Calculated properties

trigonal AuBNI (P3m1) by rev-vdW-DF2 -> volume 19 Å³ per atom
orthorhombic Hf$_{3}$Co$_{2}$Si$_{3}$ (Cmcm) by PBE -> volume 15 Å³ per atom
tetragonal InSe (I4/mcm) by PBEsol -> volume 26 Å³ per atom
cubic TiRh$_{3}$ (Pm$\bar{3}$m) by LDA -> volume 13 Å³ per atom [experiment: volume 13.96 Å³/atom (diffraction)]
tetragonal SnGeO$_{4}$ (P$\bar{4}$2$_{1}$m) by PBE -> volume 11 Å³ per atom
monoclinic SiGe$_{5}$N$_{8}$ (Pm), +2.4% biaxial strain in the (001) plane by CHGNet 0.3.0 (machine-learned potential) -> volume 13 Å³ per atom
orthorhombic K$_{2}$SbNbO$_{6}$ (Pmm2) by MACE-MPA-0 (machine-learned potential) -> volume 13 Å³ per atom
tetragonal NiCuAl (I4mm) by PET-OMat-S (machine-learned potential) -> volume 12 Å³ per atom
PtCo3Si4 (R3) by PBEsol -> volume 11 Å³ per atom
rhombohedral ScIn$_{2}$GaO$_{6}$ (R3) by PBE -> volume 12 Å³ per atom
rhombohedral NaTiNBr (R3m), +1.5% biaxial strain in the (0001) plane by PBEsol -> volume 16 Å³ per atom
monoclinic Zn$_{2}$Al$_{3}$InSe$_{8}$ (C2) by PET-MAD-S 1.6 (machine-learned potential) -> volume 25 Å³ per atom
trigonal Cd$_{8}$S$_{7}$Se (P3m1), +1.5% uniaxial strain along [1-100] by LDA -> volume 24 Å³ per atom
BaLaCoO4 (Aea2) by PBE+U -> volume 15 Å³ per atom
Nb7Co6 (R-3m) by PBEsol -> volume 14 Å³ per atom
cubic AlLaO$_{3}$, +1% uniaxial strain along [110] by r2SCAN -> volume 11 Å³ per atom [experiment: unstrained AlLaO3 (Pm-3m): volume 11.08 Å³/atom (diffraction)]